Calculated properties

- CdI2, sheet: DFT (PBE) (remark: doubtful: it includes the strain energy of another functional's geometry) formation enthalpy -0.73 eV atom⁻¹
- NbWSe2Te2 (P3m1): DFT (PBE) (remark: doubtful) density of states within about 0.4 eV of the Fermi energy 0.453 states/eV per atom
- PbGeSe2Te, sheet, two layers, turned 180°, Se over Te: DFT (LDA) density of states within about 0.2 eV of the Fermi energy 0.740 states/eV per atom
- hcp Os: PW91 cell volume per atom 14.3 A^3/atom; vs expt.: volume = 13.99 Å³/atom (diffraction)